Simulation summary

At the HSE06 level, CuS (#216) (remark: without LO-TO splitting) shows a top zone-centre optical mode of 257 cm⁻¹. Measurements on CuS (hexagonal, P63/mmc) find a highest zone-centre phonon of 474 cm⁻¹ (film, Raman spectroscopy).
According to PBEsol, Ga2NSb (#26) (+2.4% uniaxial deformation along [100]) (remark: without LO-TO splitting) has a top zone-centre optical mode of 565 cm⁻¹.